First-principles data

We ran r2SCAN on Ni2Na4O5 in No. 70 and found that its net spin moment is 0.00 μ_B/atom.
When Ni3Ir3FeGe in No. 99 is calculated with PBE+rVV10L (remark: not the ground state), the net spin moment is 0.43 μ_B/atom.
When MgFe2O4 (Fd-3m) is measured, the saturation moment per atom is 0.157 μB (spinel, extrapolated to 0 K). When magnesioferrite (magnesium ferrite) is calculated with r2SCAN (remark: not the ground state), the net spin moment is 1.43 μ_B/atom.
We ran PBEsol on BiNiSc in No. 216 (cell parameters taken from YNiBi) and found that its net spin moment is 0.00 μ_B/atom.
When FePd3 (Cu3Au type, Pm-3m) is measured, the saturation moment per atom is 1.09 μB (0 K, ordered state). We ran r2SCAN on FePd3 in No. 123 (remark: not the ground state) and found that its net spin moment is 0.00 μ_B/atom.
We ran r2SCAN on Co3TaZr2 in No. 8 (remark: doubtful) and found that its net spin moment is 0.20 μ_B/atom.
We ran PBEsol on Sr2RuSnO6 in I4/m (+1% uniaxial strain along [001]) and found that its net spin moment is 0.20 μ_B/atom.
We ran r2SCAN on Al9Co2Eu in No. 191 and found that its net spin moment is 0.59 μ_B/atom.
When Co2Ir2NiCu3 in P1 (+1.6% biaxial strain in the (001) plane) is calculated with PBE, the net spin moment is 0.56 μ_B/atom.
When BaGd in Pm-3m (-2% biaxial strain in the (001) plane) is calculated with PBE, the net spin moment is 3.89 μ_B/atom.
When Ru2Co3Ni3 in P-4m2 is calculated with PW91, the net spin moment is 0.72 μ_B/atom.
When MnTe2 in Pa-3 (on the lattice of RuTe2) is calculated with PBEsol, the net spin moment is 0.87 μ_B/atom.
We ran PBE on Sn2MnO4 in Fmmm and found that its net spin moment is 0.00 μ_B/atom.
When CuCdZnO3 in No. 99 is calculated with rev-vdW-DF2, the net spin moment is 0.03 μ_B/atom.
When HCrO2 in No. 87 is calculated with r2SCAN, the net spin moment is 0.75 μ_B/atom.
When NdMg in No. 123 (+2% (001) biaxial strain, out-of-plane dimension fixed) is calculated with PBEsol, the net spin moment is 0.00 μ_B/atom.
When Nb2TiVS8 in Cm (+1% biaxial strain in the (001) plane) is calculated with HSE06, the net spin moment is 0.17 μ_B/atom.
As measured, Ni0.5Pt0.5 (alloy, Fm-3m) has a saturation moment per atom of 0.22 μB (average moment per atom). We ran LDA on PtNi in No. 166 and found that its net spin moment is 0.43 μ_B/atom.
We ran LDA on AlFeLa2O6 in No. 123 (remark: doubtful) and found that its net spin moment is 0.23 μ_B/atom.
We ran PBE on MnCoFe2 in No. 123 and found that its net spin moment is 1.93 μ_B/atom.
When CsCl-type ZnEr is calculated with PBE, the net spin moment is 1.19 μ_B/atom.
We ran PBE on Li3SbNi2O6 in No. 15 ((100) plane strained biaxially by +0.75%) and found that its net spin moment is 0.33 μ_B/atom.
We ran optB88-vdW on ZrVS2Te2 in No. 187 and found that its net spin moment is 0.11 μ_B/atom.
We ran r2SCAN on B2 MnNi ((001) plane strained biaxially by +2%) and found that its net spin moment is 2.39 μ_B/atom.
When Ni (Fm-3m) is measured, the saturation moment per atom is 0.6 μB (bulk). We ran revPBE on nickel and found that its net spin moment is 0.67 μ_B/atom.
We ran WC on Al2Co in No. 164 (under an applied pressure of 4 GPa) and found that its net spin moment is 0.11 μ_B/atom.
When BiRuLa2O6 in R3 (at 2.5 GPa) is calculated with HSE06, the net spin moment is 0.10 μ_B/atom.
In experiments on BiFeO3 (perovskite), the saturation moment per atom is 0.01 μB (in a saturating field, 5 K, weak ferromagnetism of canted antiferromagnet, epitaxial film, SQUID magnetometry). When bismuth ferrite in No. 221 is calculated with LAK, the net spin moment is 0.99 μ_B/atom.
When ScBiMn2O6 in R3 is calculated with LDA, the net spin moment is 0.80 μ_B/atom.
When VAlCr2Se6 in No. 146 (cell parameters taken from Cr2AlNbSe6) is calculated with PBE, the net spin moment is 0.80 μ_B/atom.
As measured, FeSi (phase not stated) has a saturation moment per atom of 0.1 μB (5 K, disordered alloy, per Fe atom, magnetisation measurements). We ran PBE on iron monosilicide in No. 216 and found that its net spin moment is 0.58 μ_B/atom.
We ran r2SCAN on MnFe2Pd3Ni6 in Pmm2 and found that its net spin moment is 1.29 μ_B/atom.